DFT results

HfTa4As4 in I4/m, (120) surface
functional: r²SCAN
work function Φ: 4.1 eV

ordered CuIn0.5Ga0.5TeSe in C2
functional: r2SCAN+rVV10
density: 5.89 g/cc
decomposition energy (negative if stable): 34 meV atom⁻¹
cohesive energy per atom: 3.46 eV atom⁻¹

Y3Si6N11 in P4bm, palladium interstitial
functional: the study of a defect (r2SCAN, against HSE06's band edges)
defect formation energy for a midgap Fermi level, minimized over the allowed atomic chemical potentials: 2.07 eV
energy to form the interstitial from its elemental reservoir at a mid-gap Fermi level: 1.82 eV

potassium chlorite in Cmcm
functional: r²SCAN
bulk modulus B_0: 23 GPa

SnMn15Ca8Sb16 in Cm
functional: r2SCAN+rVV10
density: 5.08 g/cc
decomposition energy (negative if stable): 31 meV atom⁻¹
cohesive energy per atom: 3.53 eV atom⁻¹

Y2AlGe in Amm2
functional: r²SCAN
E_form: -0.8 eV atom⁻¹

double perovskite PtZnLa2O6
functional: HSE06
calculated band gap: 3.4 eV

Tc2P3 in C2/m
functional: r²SCAN
shear modulus: 141 GPa
Young's modulus of elasticity: 342 GPa

La4Ge3Sb in Cmmm
functional: r²SCAN
bulk modulus B_0: 57 GPa

ScInTe3 in Cmc21, start: r²SCAN
functional: G0W0 from r2SCAN
smallest direct quasiparticle gap from G0W0 on top of r2SCAN: 1.72 eV
smallest vertical gap minus band gap by single-shot GW on r2SCAN orbitals: 0.09 eV

AgGaTeS in Cc, Ni on Ga's site
functional: r2SCAN+rVV10, against HSE06's band edges
acceptor CTL w.r.t. VBM: 0.52 eV
depth ΔE of the deepest defect level from the closer of E_c and E_v: 0.52 eV
defect-related photoluminescence (PL) peak energy: 0.95 eV
classical capture barrier height in the configuration coordinate diagram: 1.42 eV

SnAu2ZnTe3S in Cm
functional: r2SCAN+rVV10
E_form: -0.2 eV atom⁻¹

GaKTe2 in I-42d
functional: r²SCAN
density: 4.15 g/cc
decomposition energy (negative if stable): 35 meV atom⁻¹
cohesive energy per atom: 2.87 eV atom⁻¹

ScTcGe2 in Immm
functional: r²SCAN
atomic volume: 17 A^3/atom

ordered Ta0.5Nb0.5Al3 in P4/mmm
functional: r²SCAN
rms electron velocity at the Fermi level: 3.28 10⁵ m/s
plasma frequency for light polarized along a: 1.64 eV
unscreened plasma frequency along b: 1.64 eV
plasma frequency along the c axis: 1.83 eV

GaAuLi2 in F-43m
functional: r²SCAN
atomic volume: 15 A^3/atom
expt.: volume 14.81 Å³/atom (diffraction)